First-principles data

With DFT (r2SCAN), we obtain for NaGeSb (space group P63mc) (-1% biaxial strain in the (0001) plane) a lattice constant a of 4.007 Å, a lattice constant c of 11.86 Å, a density of 4.377 g/cm³, a mean distance to the nearest neighbour of 2.839 Å, a shortest distance from Ge to its first shell of neighbours of 2.686 Å and a longest distance from Ge to its first shell of neighbours of 2.686 Å.
Calculations on NOClF4 (space group I4cm) with PET-OMAD-S+D3(BJ) (machine-learned potential) yield a volume of 14.0 Å³/atom.
Calculations on TiP-type ZrAs ([11-20]–[0001] shear strain: +1.8%) with hybrid DFT (HSE06) yield a calculated band gap of 0.00 eV. As measured, unstrained ZrAs (P63/mmc) has a band gap of 0 eV (metallic, no gap).
Calculations on InN (space group F-43m) with DFT (LDA) yield a volume of 15.0 Å³/atom. As measured, InN (P63mc) has a volume of 15.39 Å³/atom (diffraction).
Calculations on IrAlLi2O4 (space group P2/m) (-1% (100) biaxial strain) with DFT (r2SCAN) yield a lowest optical phonon at the zone centre (negative if imaginary) of 142.5 cm⁻¹, a mean electronic relative permittivity of 4.127 and a long-wavelength refractive index (mean over directions) of 2.031.
With mBEEF, we obtain for thortveitite (Sc2Si2O7) (space group C2/m) (+3% (100) biaxial strain, out-of-plane dimension fixed) an energy relative to the unstrained cell of 21.97 meV/atom and a mean in-plane stress, positive in tension of 10.30 GPa.
With DFT-PBEsol, we obtain for Sr2SbH (space group P4/nmm) a mean electron effective mass of 0.52 m_e.
Calculations on PtZnAs (space group F-43m) (in the MgPtAs lattice) with DFT-PBEsol yield a density of states within about 0.2 eV of the Fermi level of 0.401 states/eV per atom, a mean Fermi velocity of 7.417 10⁵ m/s, a Drude plasma energy (mean over directions) of 5.810 eV and a resistivity times mean free path, ρλ (mean over directions) of 11.59 10⁻¹⁶ Ω m².
Calculations on ZnPtYLa (space group Amm2) with r2SCAN+SOC yield a density of states within about 0.2 eV of the Fermi level of 0.869 states/eV per atom and a mean Fermi velocity of 3.039 10⁵ m/s.
Calculations on Y2SiS (space group I4_1/amd) with WC yield a calculated band gap of 0.00 eV.
Calculations on Pt10RhIr (space group C2/m) (+1.5% (001) biaxial strain) with DFT (r2SCAN) yield a lattice constant a of 7.942 Å, a lattice constant b of 7.944 Å, a lattice constant c of 6.118 Å, a density of 20.43 g/cm³, a mean distance to the nearest neighbour of 2.750 Å and a shortest distance from Ir to its first shell of neighbours of 2.744 Å.
With DFT-PBEsol, we obtain for KCsS2 (space group Imm2) a shear modulus (Hill average) of 4.37 GPa, a Young's modulus (Hill average) of 11.90 GPa, a Poisson's ratio (Hill average) of 0.360, a longitudinal speed of sound in a polycrystal of 2.756 km/s and a transverse speed of sound in a polycrystal of 1.288 km/s.